Computed values

Calculations on VCrNi₈ intermetallic in P4/m (-1.2% (001) biaxial strain) with HSE06 yield a calculated E_g of 0.00 eV.
With HSE06, we obtain for Sr₂AsCl in R3̄m a calculated E_g of 2.07 eV.
With HSE06, we obtain for the vanadium chromium carbide VCrC in P3m1 (at the lattice parameters of HfCrC) a calculated E_g of 0.00 eV.
With HISS, we obtain for the gold tin bismuth antimonide Au₃Sn₆BiSb₂ in C2/m (under uniaxial strain of +1.5% in the [001] direction, other dimensions fixed) a calculated E_g of 0.00 eV.
With HSE03, we obtain for MgNi₂In intermetallic in P4/mmm a calculated E_g of 0.00 eV.
With HSEsol, we obtain for Pd₄Au intermetallic in Immm (+0.5% (010) biaxial strain) a calculated E_g of 0.00 eV.
Calculations on HfAu₄ intermetallic in I4/m with BEEF-vdW yield a calculated E_g of 0.00 eV.
Calculations on Al6P3As2Sb in Pmm2 (on the lattice of Ga6P3As2Sb) with HSEsol yield a calculated E_g of 1.24 eV.
With HSE06, we obtain for ThK₂Cl₄IBr in Cm a calculated E_g of 5.48 eV.
With r2SCAN, we obtain for Ti₃Au intermetallic in P4/mmm (+1% (001) biaxial strain) a calculated E_g of 0.00 eV. In the lab, unstrained Ti3Au (A15, Pm-3n) shows a band gap of 0 eV (a metal, no gap).
Calculations on CaAgZn2 in R3m with HSE06 yield a calculated E_g of 0.00 eV.
With evGW0@r2SCAN, we obtain for Ag4Au4SeS3 in Cm a calculated E_g of 1.25 eV.
With HSE12, we obtain for V2Pt3Pd in Pmm2 a calculated E_g of 0.00 eV.
With HSE06, we obtain for Ca2In3GaTe8 in Pm a calculated E_g of 1.41 eV.
With B1WC, we obtain for Ba2RuInO6 in Fm-3m (+1.5% biaxial strain in the (111) plane, other dimensions held) (remark: not the ground state) a calculated E_g of 2.09 eV.
Calculations on NbZr2C in Cmcm (+3% biaxial strain in the (010) plane) with r2SCAN yield a calculated E_g of 0.00 eV.
Calculations on the sodium palladium hydride Na₂PdH₆ in Fm3̄m (ε_[001] = +3%, uniaxial) with LDA yield a calculated E_g of 2.60 eV.
Calculations on Ba2CaSrNb2O9 in P-3m1 with AM05 yield a calculated E_g of 2.89 eV.
With QSGW, we obtain for Be4Te3Se in Amm2 a calculated E_g of 3.03 eV.
Calculations on the aluminum gallium nitride AlGaN₂ in Pmn2₁ with LC-ωPBE yield a calculated E_g of 9.85 eV.
With PBEsol+DMFT, we obtain for the scandium niobium oxide Sc₃NbO in Pm3̄m a calculated E_g of 0.00 eV.
With HSE06, we obtain for the niobium molybdenum carbide Nb₇MoC₄ in P3m1 a calculated E_g of 0.00 eV.
With rVV10, we obtain for HgTe in F-43m (-1.2% biaxial strain in the (001) plane) a calculated E_g of 0.00 eV. In experiments on unstrained HgTe (F-43m), the band gap is 0 eV (a semimetal, at an unstated temperature).
With r2SCAN-L, we obtain for HgLiSeI in R3m a calculated E_g of 0.37 eV.
With r2SCAN+rVV10, we obtain for indium monotelluride (InTe) in Immm a calculated E_g of 0.00 eV. In the lab, InTe (tetragonal TlSe-type, I4/mcm) shows a band gap of 0.4 eV (77 K, scanning tunnelling spectroscopy).
With PBEsol, we obtain for the zirconium titanium molybdenum nitride ZrTiMo₂N₄ in Pmmm a calculated E_g of 0.00 eV.
With rSCAN, we obtain for K2H2SSe in Pm a calculated E_g of 3.47 eV.
With HSE06, we obtain for VCo₂Zn intermetallic in P4/mmm ([110]–[001] shear strain: +3%) a calculated E_g of 0.00 eV.
Calculations on Ga₃In₂BAs₆ in Pmm2 with vdW-DF3-opt2 yield a calculated E_g of 0.00 eV.
With HISS, we obtain for Bi₂GeS in I4̄2d a calculated E_g of 0.00 eV.
Calculations on BaPtAu₄ intermetallic in Cmmm with HISS yield a calculated E_g of 0.00 eV.
Calculations on Cs2SrH4 in I4/mmm (on the lattice of Cs2CaH4) with DD-r2SCANH yield a calculated E_g of 5.22 eV.